Calculated properties

Co2 Mn1 Rh1 (#216) was studied in r²SCAN, where its net magnetic moment equals 2.2 μB/atom.
B2 Mo1 N4 Nb1 W1 Zr3 (#38) was studied in r²SCAN, where its net magnetic moment equals 0.0 μB/atom.
Mg2 N3 Nb1 (#9) was studied in r²SCAN, where its net magnetic moment equals 0.0 μB/atom.
Ge1 Ir2 Pd1 (#71) was studied in r²SCAN, where its net magnetic moment equals 0.0 μB/atom.
Ba2 Co1 Cu1 N2 (#136) was studied in r²SCAN, where its net magnetic moment equals 0.0 μB/atom.
Within r2SCAN+rVV10, Ca1 Mg4 Te5 (#12) is found to have a net magnetic moment of 0.0 μB/atom.
Within r²SCAN, In1 N4 Y3 (#63) is found to have a net magnetic moment of 0.0 μB/atom.
Within r²SCAN, Ba5 C2 Cu1 O2 (#12) (remark: the magnetic order is undecided) is found to have a net magnetic moment of 0.0 μB/atom.
Ge1 N3 P1 Sr1 (#36) was studied in r²SCAN, where its net magnetic moment equals 0.0 μB/atom.
B1 Ni1 (#51) was studied in r²SCAN, where its net magnetic moment equals 0.0 μB/atom.
Bi1 F1 Sn2 (#129) was studied in r2SCAN+rVV10, where its net magnetic moment equals 0.0 μB/atom.
Within r²SCAN, C3 Si1 V6 (#11) is found to have a net magnetic moment of 0.0 μB/atom.
Within r²SCAN, Al1 N4 Nb2 Sc1 (#164) is found to have a net magnetic moment of 0.0 μB/atom.
Within r²SCAN, Au1 O6 Ru2 Y1 (#63) is found to have a net magnetic moment of 0.0 μB/atom.
Al2 Fe1 Mn1 (#139) was studied in GGA-PBEsol (remark: the magnetic order is undecided), where its net magnetic moment equals 0.0 μB/atom. Experiment gives Al2 Fe1 Mn1 (alloy, Pm-3m) a saturation moment per atom of 0.44 μB (2 K, SQUID).
Within r2SCAN+U+rVV10, Ni1 O6 Sb1 Sc2 (#2) is found to have a net magnetic moment of 0.0 μB/atom.